Calculations on PtNiSi2 (Pmc21) with DFT-r2SCAN yield a lowest optical phonon frequency at Γ (imaginary shown as negative) of 74.69 1/cm.
With DFT-PBE, we obtain for Si5Sn2 (R3m, rhombohedral) (cell parameters taken from Ge2Si5) a density of states N(E) averaged over approximately E_F ± 0.4 eV of 0.145 states/eV per atom.
With DFT-PBE, we obtain for C2NbSb (P6_3mc, hexagonal) a V/N of 20.0 Å^3/atom.
Calculations on AsGa4P3 (Amm2, orthorhombic) with DFT-r2SCAN yield a total (electronic + ionic) dielectric constant of 11.8.
With DFT (LDA), we obtain for Ge2TiZr (Amm2, orthorhombic) ((001) biaxial strain, ε = +1%) a density of states N(E) averaged over approximately E_F ± 0.2 eV of 0.449 states/eV per atom, a strain energy of 2.440 meV per atom and a mean in-plane stress (negative in compression) of 2.327 GPa.
With DFT-r2SCAN, we obtain for NiTiO3 (R3c) (-2% biaxial strain in the (0001) plane) a lattice constant a of 4.905 Å, a length of lattice vector c of 14.11 Å, a density of 5.240 g/cm^3, an average nearest-neighbor distance ⟨d_NN⟩ of 1.885 Å, a shortest O–neighbor distance in the first coordination shell of 1.856 Å and a longest O bond length in the first coordination shell of 2.119 Å. As measured, NiTiO3 (R3c) has a = 5.021, c = 13.84 Å (film, high-resolution X-ray diffraction). As measured, unstrained NiTiO3 (hexagonal, R-3) has a density of 5 g/cm³ (298 K).
Calculations on HfO6Sr2Ti (Pmm2, orthorhombic) (+2.4% equibiaxial strain in (001), other strain components zero) with DFT-PBEsol yield an average electron effective mass of 1.74 mₑ.
Calculations on CaO6SrZr2 (Pmm2, orthorhombic) with MACE-MPA-0 (machine-learned potential) yield a bulk elastic modulus of 120 GPa.
Calculations on FeNbSe4 (P-6m2, hexagonal) (under uniaxial strain of +0.75% in the [11-20] direction) with DFT (LDA) yield a density of states N(E) averaged over approximately E_F ± 0.2 eV of 0.723 states/eV per atom, a spin polarization near the Fermi level of -16.98 % and a maximum atom-resolved spin moment of 1.492 Bohr magnetons.
Calculations on C4Hf3Ti3 (P3m1, trigonal) with r²SCAN+rVV10 yield a density of states N(E) averaged over approximately E_F ± 0.2 eV of 0.368 states/eV per atom.
With DFT-PBE, we obtain for F12MoPb2Pt (C2/m, monoclinic) an E_f of -2.10 eV/atom.
Calculations on Cl5Li2Lu (I4/m, tetragonal) with SevenNet-l3i5 (machine-learned potential) yield an elastic tensor component C44 of 4.52 GPa, a VRH Poisson's ratio of 0.287, a polycrystalline longitudinal sound velocity of 3.234 km/s, a polycrystalline shear wave velocity of 1.768 km/s and an elastic Debye temperature θ_D of 202.8 K.
Calculations on hcp Sn (P6_3/mmc, hexagonal) (external pressure of 4.5 GPa) with GFN1-xTB (tight binding) yield a lowest optical phonon frequency at Γ (imaginary shown as negative) of 92.78 1/cm.
Calculations on Sn3GeO4 (C2/m) (at 6 GPa) with rev-vdW-DF2 yield a V/N of 15.1 Å^3/atom.
Calculations on FeO3Sb (R3c, rhombohedral) (in the ferromagnetic phase) with PW91 yield a density of states N(E) averaged over approximately E_F ± 0.2 eV of 0.713 states/eV per atom, a spin polarization near the Fermi level of -65.19 % and a maximum atom-resolved spin moment of 2.080 Bohr magnetons.
With WC, we obtain for Fe3Pt (R-3m, rhombohedral) a density of states N(E) averaged over approximately E_F ± 0.2 eV of 0.767 states/eV per atom, an average v_F of 4.000 10⁵ m/s, a spin polarization near the Fermi level of -39.39 % and a maximum atom-resolved spin moment of 2.661 Bohr magnetons. In experiments on Fe3Pt (Cu3Au type, Pm-3m), the ordered moment is 2.7 μB (for Fe, 4.2 K, atomically ordered).